1. B1 LiCl, (110) slab, 12.6 Å film: DFT (PBEsol) ionization potential 6.66 eV
2. ZnSnO$_3$ in C2/m, (100) slab, 12.6 Å film: DFT (PBE) ionization potential 6.14 eV
3. PbSnSSe in R3m, (11$\bar{2}$0) slab, 8.5 Å film: DFT (PBE) ionization potential 4.54 eV
4. Bi2O2Se in I4/mmm, (101) surface, 11.0 Å film: DFT (PBE) ionization potential 4.52 eV [experimental value: Bi2O2Se (I4/mmm): ionisation energy 5.1 eV (n-type, valence band level)]
5. ZnTlGaO4 in R3m, (11-20) surface, 5.1 Å film: PBE+D3(BJ) ionization potential 5.89 eV
6. CuCl in P4$_2$/ncm, freestanding sheet, 2 layers: PBE+D3(BJ) ionization potential 5.77 eV
7. B1 PbTe, (001) slab, 9.7 Å film: DFT (PBEsol) ionization potential 4.55 eV [experimental value: PbTe (Fm-3m): ionisation energy 5 eV (photoemission threshold)]
8. roquesite (CuInS$_2$), (110) slab, 7.9 Å film: DFT (PBEsol) ionization potential 5.16 eV [experimental value: CuInS2 (I-42d): ionisation energy 5.05 eV]
9. alpha-quartz SiO2 in P3221, (0001) surface, 7.4 Å film: HSE06@PBE ionization potential 9.82 eV [experimental value: SiO2 (amorphous): ionisation energy 9.4 eV]
10. GeSiO4 in I41md, (110) surface, 6.5 Å film: DFT (PBEsol) ionization potential 8.49 eV
11. KRbAu$_2$ in Fm$\bar{3}$m, (110) slab, 5.8 Å film: HSE06 hybrid DFT ionization potential 3.55 eV
12. GeBi$_2$Te$_4$ in R$\bar{3}$m, freestanding sheet, 2 layers: rVV10 ionization potential 4.96 eV
13. AlN, thin film exposing the (10$\bar{1}$0) face, about 8 Å thick, with B for the outermost Al: r2SCAN meta-GGA ionization potential 6.71 eV
14. SnSiO$_4$ in Cmmm, (010) slab, 9.8 Å film: DFT (PBE) ionization potential 6.98 eV
15. BiSbSeSTe, sheet: DFT (PBE) ionization potential 5.73 eV
16. 2H-WS$_2$, freestanding sheet, 4 layers: DFT-LDA ionization potential 5.37 eV [experimental value: WS2 (R3m): ionisation energy 5.74 eV (film, 1 layer)]
17. Si$_2$COS in Cc, (010) slab, 6.2 Å film: DFT (PBE) ionization potential 6.18 eV
18. α-quartz GeO2 in P3221, (0001) surface, 11.3 Å film: DFT (PBEsol) ionization potential 8.10 eV
19. SrTe, thin film exposing the (110) face, about 9 Å thick: HSE06 hybrid DFT ionization potential 4.71 eV
20. Nb2AsP in Imm2, (010) surface, 3.4 Å film: RPBE ionization potential 4.76 eV
21. rhombohedral MoS$_2$, freestanding sheet, 2 layers: DFT-LDA (remark: doubtful) ionization potential 5.71 eV [experimental value: MoS2 (2H monolayer, P63/mmc): ionisation energy 6.02 eV (monolayer, UPS)]
22. In$_2$Ga$_3$P$_5$ in R3m, (11$\bar{2}$0) slab, 5.9 Å film: DFT (PBEsol) ionization potential 5.33 eV
23. GaAlO$_3$ in R$\bar{3}$, (11$\bar{2}$0) slab, 7.3 Å film: DFT (PBEsol) ionization potential 7.07 eV
24. In$_2$SeS in P6$_3$mc, freestanding sheet, 1 layer: r2SCAN meta-GGA (remark: doubtful) ionization potential 6.52 eV